Task: estimate the r2SCAN result for NbMo2VS8 (P-6m2, No. 187).
Answer: net magnetization 0.1 Bohr magnetons per atom

Task: estimate the PBEsol result for WSiC2 (P3m1, No. 156) ((0001) biaxial strain, ε = -1.2%).
Answer: N(EF) 0.280 states/eV per atom, Fermi velocity averaged over the Fermi surface 4.564 10⁵ m/s, E_strain 5.186 meV per atom and direction-averaged in-plane stress σip (positive for tension) -6.037 GPa

Q: What does PBE give for Co2Au2In3Al3 (Pm) (-2.4% biaxial strain in the (001) plane)?
A: The longest Al bond length in the first coordination shell is 3.066 Å and the out-of-plane strain normal to (001) is 3.399 %.

Task: estimate the LDA result for ZrTa3Si4 (Pmm2, No. 25) (8 GPa).
Answer: lattice parameter a 3.550 Å, unit-cell edge length b 7.456 Å, length of lattice vector c 4.543 Å, theoretical density 10.31 g/cm3, average distance from each atom to its closest neighbor 2.564 Å and minimum distance from Si to its nearest neighbors 2.545 Å

In experiments on MgSiO3 (Pnma) at ambient pressure, the volume is 8.14 Å³/atom (298 K, diffraction).
Q: What does PBEsol give for bridgmanite (MgSiO3) (Pnma, No. 62) (2.5 GPa)?
A: The atomic volume is 8 Å³ per atom.

Q: What does PBE+D3(BJ) give for Ga4TeSe3 (P3m1) (-2% biaxial strain in the (0001) plane)?
A: The lowest Γ-point phonon frequency excluding acoustic modes (imaginary reported as negative) is 18.59 cm-1.

Q: What does PBE+U give for LiCr4Ni3O12 (Im-3, No. 204)?
A: The heat of formation is -1.7 eV atom⁻¹.

Task: estimate the PBE result for HfNbC2 (Fmmm, No. 69).
Answer: theoretical density 10.35 g/cm3, average distance from each atom to its closest neighbor 2.265 Å, lattice parameter a 6.442 Å, unit-cell edge length b 9.127 Å and length of lattice vector c 12.90 Å

Q: What does MACE-MPA-0 (machine-learned potential) give for AlGa3N2AsP (Cm)?
A: The atomic volume is 16 Å³ per atom.

Q: What does PBEsol give for In2AlAs3 (P3m1, No. 156) (under uniaxial strain of -3.6% in the [11-20] direction, other dimensions fixed)?
A: The E_strain is 12.67 meV per atom and the σ (uniaxial, tension positive) is -4.200 GPa.

Task: estimate the PBE result for RbMnTe2 (I-4m2, No. 119) ((001) biaxial strain, ε = +1.5%).
Answer: mean density of states in a window of roughly ±0.2 eV centred on EF 0.435 states/eV per atom, Fermi velocity averaged over the Fermi surface 3.773 10⁵ m/s, spin polarization P close to the Fermi level 99.95 % and maximum site-projected spin moment 3.674 μB

Task: estimate the PBE result for In (Im-3m, No. 229) (remark: doubtful).
Answer: Fermi velocity averaged over the Fermi surface 14.36 10⁵ m/s

Q: What does PET-OMat-S (machine-learned potential) give for Li2Ag4ZnPb (R-3m, No. 166)?
A: The atomic volume is 18 Å³ per atom.

Task: estimate the r2SCAN result for Nb5CN4 (R-3m, No. 166) (10 GPa).
Answer: atomic volume 11 Å³ per atom

As measured, K2PdCl4 (P4/mmm) has a volume of 28.77 Å³/atom (diffraction).
Task: estimate the PET-OMAD-S+D3(BJ) (machine-learned potential) result for K2PdCl4 (P4/mmm).
Answer: atomic volume 26 Å³ per atom

Task: estimate the revPBE result for Li2NaPb (Fm-3m, No. 225).
Answer: atomic volume 23 Å³ per atom